Computed values

* CrCsP2Se7 [C2], +0.5% [100] uniaxial strain: GGA-PBEsol calculated energy gap 0.71 eV
* Ti4AlN3 [P63/mmc], +3% uniaxial strain along [0001]: GGA-PBEsol calculated energy gap 0.00 eV [observed: unstrained Ti4AlN3 (P63/mmc): band gap = 0 eV (a metal, no gap)]
* ordered Hg0.5Zn0.5Se [P3m1]: HSE calculated energy gap 0.62 eV
* ordered InAs0.5P0.5 [P3m1], (0001) biaxial strain, ε∥ = +2%, ε⊥ = 0: B3PW91 calculated energy gap 0.81 eV
* BeHg3S6Zn2 [Cm]: HSE06@PBE calculated energy gap 1.49 eV
* ZrTe2, sheet: HSEsol calculated energy gap 0.00 eV
* lithium thiophosphate [I-42m], at p = 2.5 GPa: r²SCAN calculated energy gap 3.28 eV
* ordered Sn0.5Ge0.5Si2N4 [Pm]: HSE06@PBE calculated energy gap 4.07 eV
* BrINi [R3m], +3% biaxial strain parallel to (0001): DFT-LDA calculated energy gap 0.18 eV
* ordered GeZr0.5Hf0.5O3 [Pmm2]: r²SCAN calculated energy gap 1.65 eV
* Zr3Ti2N5 [C2/m], +6.75% shear strain between [001] and [010]: GGA-PBEsol calculated energy gap 0.00 eV
* Ru2Ni3Si10 [I4/mmm]: SCAN calculated energy gap 0.00 eV
* CuSnAl2S5 [P3m1], at 2 GPa: r2SCAN+rVV10 calculated energy gap 0.00 eV
* AlGaO3 [Cm], -0.75% biaxial strain parallel to (001): PBE0@PBE calculated energy gap 5.80 eV [observed: AlGaO3 (alloy, R-3c): band gap = 6.45 eV (film, XPS energy-loss onset)]
* CMo2NTi2 [Cmmm]: GGA-PBE calculated energy gap 0.00 eV
* CoMnS2 [R-3m]: DFT-LDA calculated energy gap 0.00 eV
* HfZrO4 [Cmmm]: HSE06@PBE calculated energy gap 5.67 eV
* MgO3Zn2 [P3m1]: HSE06@PBE calculated energy gap 2.99 eV [observed: MgO3Zn2 (alloy, P63mc): band gap = 3.99 eV (film, optical transmission)]
* ordered YIn1.5Al0.5N3 [Amm2]: r²SCAN calculated energy gap 0.95 eV
* Si3N4 [P63/m], on the lattice of Ge3N4: PBE+D3(BJ) calculated energy gap 2.72 eV [observed: unstrained Si3N4 (amorphous): band gap = 5.0 eV (approximate value)]
* Mn3GaN [Pm-3m], +0.5% biaxial strain in the (001) plane: GGA-PBE calculated energy gap 0.00 eV
* AlGaNP [P3m1], -1% biaxial strain parallel to (0001): HSE calculated energy gap 0.00 eV
* AuIn3 [P42/mnm]: GGA-PBE calculated energy gap 0.00 eV
* CoRhAl2 [P4/mmm], on the lattice of RuRhAl2: GGA-PBE calculated energy gap 0.00 eV
* sodium iodide [Fm-3m]: HSE calculated energy gap 4.89 eV [observed: band gap = 5.9 eV (at an uncertain temperature)]
* Hf2N4Si [Cc]: GGA-PBE calculated energy gap 2.36 eV
* 312 MAX phase C2GeTi3, at p = 4.5 GPa: r2SCAN+D3(BJ) calculated energy gap 0.00 eV [observed: C2GeTi3 (MAX phase, P63/mmc) at ambient pressure: band gap = 0 eV (a metal, no gap)]
* ordered CdS0.5Se0.5 [P3m1], (0001) biaxial strain, ε∥ = +1%, ε⊥ = 0: HSE06@PBE calculated energy gap 1.42 eV
* Cu7InO4 [P2/m]: HSE06+D3(BJ) calculated energy gap 0.52 eV
* Sr2ZrPbO6 [P4/mmm]: HSE06@PBE calculated energy gap 3.51 eV
* Na2O4SnSr [P-6m2], +0.8% [0001] uniaxial strain: PBE+D3(BJ) calculated energy gap 0.39 eV
* O6Si2Sn [C222]: GGA-PBEsol calculated energy gap 3.14 eV